DFT results

When C18H10Cl2 (space group P-1) (at 4 GPa) is calculated with r²SCAN+D3(BJ), the lowest optical phonon at the zone centre (negative if imaginary) is 32.66 cm⁻¹.
When FeMn2Ni (space group P2/m) is calculated with SevenNet-l3i5 (machine-learned potential), the lowest optical phonon at the zone centre (negative if imaginary) is 100.6 cm⁻¹.
When ordered PbS0.5Te0.5 (space group R-3m) is calculated with HSE06, the calculated smallest direct gap is 1.060 eV.
We ran r²SCAN on ordered Nb0.375Ta0.625 (space group P4/mmm) (fixed V3Ta5 cell) (remark: doubtful) and found that its extinction coefficient at 589 nm is 3.033.
We ran r²SCAN on Ti3MnPd4 (space group P4/mmm) and found that its lattice constant a is 3.108 Å, its lattice constant c is 12.25 Å, its density is 8.758 g/cm³, its mean distance to the nearest neighbour is 2.625 Å, its shortest distance from Pd to its first shell of neighbours is 2.628 Å and its longest distance from Pd to its first shell of neighbours is 3.261 Å.
When Mo2WSe6 (space group C2/m) is calculated with SevenNet-0 (machine-learned potential) (remark: doubtful: it includes the strain energy of another functional's geometry), the formation energy is -0.58 eV per atom.
When AgLi2LaBi2 intermetallic (space group P-3m1) is calculated with optB88-vdW, the lowest optical phonon at the zone centre (negative if imaginary) is 55.01 cm⁻¹.
We ran PBEsol on SrAlGeH (space group P3m1) ((10-10) in-plane biaxial strain of +2%, no out-of-plane cell relaxation) and found that its hole mass (harmonic mean over directions) is 1.075 m_e, its energy relative to the unstrained cell is 5.360 meV/atom and its mean in-plane stress, positive in tension is 2.266 GPa.
We ran HSE06 on TaNbPd intermetallic (space group P4/nmm) and found that its calculated band gap is 0.00 eV.
When indium telluride (In4Te3) (space group Pnnm) is calculated with PET-OMat-S+D3(BJ) (machine-learned potential), the volume is 31.5 Å³ per atom. Measurements on it find a volume of 31.62 Å³/atom (diffraction).
We ran r²SCAN on copper selenide (Cu3Se2) (space group R32) (fixed Pd3Se2 cell) and found that its elastic constant C33 is 39.10 GPa, its elastic constant C44 is 7.57 GPa, its Poisson's ratio (Hill average) is 0.392, its longitudinal speed of sound in a polycrystal is 2.890 km/s, its transverse speed of sound in a polycrystal is 1.219 km/s and its elastic Debye temperature is 154.0 K.
We ran PBEsol on ilmenite-type ZnSnO3 and found that its volume is 11.5 Å³ per atom.